DFT results

At the MS2 level, LaMn₂Si₂ (#139) shows a net magnetization of 0.80 Bohr magnetons per atom. As measured, it has a net moment of 0.688 μB/atom (give or take 0.08, the ferromagnetic component of a canted order, at 3 K, by neutron diffraction, on a powder).

According to PBEsol, cubic PbTiO3 (Pm-3m) has a formation energy per atom of -2.40 eV/atom. In experiments on PbTiO3 (P4mm), the formation enthalpy is -1194 kJ/mol (298 K, Kubaschewski's thermochemical tables).